DFT results

compound, space group, case, method, result, observed
PrZnPO, R-3m, -, MACE-MPA-0 (machine-learned potential), E_form -1.87 eV per atom, -
ZrHf₃, #25, +2.4% biaxial strain in the (010) plane, PBEsol, unit-cell edge length a 3.245 Å; cell length b 4.938 Å; unit-cell edge length c 5.614 Å; density 11.57 g/cm³; mean nearest-neighbour distance 3.096 Å; shortest Hf–X distance (X in the first shell) 3.094 Å, -
TiSiC₂, #156, -, PBE, K0 182 GPa, -
Zn₂GeHfO₆, #146, -, TPSS, calculated bandgap energy 2.91 eV, -
φ-In₂Ag, #140, -, PBE, E_form -0.04 eV per atom, -
Ni₂CoSi₆, #139, -0.5% biaxial strain in the (110) plane, SevenNet-l3i5 (machine-learned potential), strain energy 0.195 meV per atom; mean in-plane stress σ∥ (positive = tensile) -0.469 GPa, -
MnO2, Pa-3, spins alternating (001) planes, PBEsol, cell volume per atom 8.3 A^3/atom, MnO2 (P42/mnm): volume 9.25 Å³/atom (diffraction)
GaS (gallium(II) sulfide), #194, started as wurtzite, LDA, mean density of states in a window of roughly ±0.2 eV centred on EF 0.364 states/eV per atom; mean Fermi speed 6.569 10⁵ m/s, -